First-principles data

| compound | symmetry | case | theory | volume [Å³/atom] | lab value |
|---|---|---|---|---|---|
| SrCdZn<sub>2</sub>Si<sub>2</sub> | P-3m1, #164 | - | HSE06 | 20.8 | - |
| TiAlC | P4/nmm, #129 | - | PBEsol | 12.0 | - |
| ordered Ga<sub>0.25</sub>Al<sub>0.75</sub>N | P3m1, #156 | - | PBEsol | 10.7 | - |
| WGe | P213 | -3% uniaxial strain along [111] | SevenNet-l3i5 (machine-learned potential) | 15.4 | - |
| Cd<sub>4</sub>SnS<sub>5</sub> | I4/mmm, #139 | - | r²SCAN | 21.1 | - |
| Co4ZrTaSi4 | Cmmm | -0.8% biaxial strain in the (001) plane | r²SCAN+SOC | 12.7 | - |
| BaSnSb<sub>2</sub>O<sub>8</sub> | P-3m1, #164 | - | PBEsol | 17.8 | - |
| RhPtAl<sub>2</sub> | Pmmm, #47 | - | r²SCAN | 13.8 | - |
| TiNb<sub>3</sub> | Fm-3m, #225 | - | PBEsol | 17.2 | - |
| K2O | P42/mnm | - | r²SCAN | 25.7 | K2O (Fm-3m): volume 22.22 Å³/atom (diffraction) |
| rock salt BaSe | Fm-3m, #225 | - | optB88-vdW | 36.6 | volume 35.94 Å³/atom (diffraction) |
| Mg<sub>2</sub>SiSe<sub>4</sub> | Fd-3m, #227 | P = 1.5 GPa | PBEsol+U | 21.5 | - |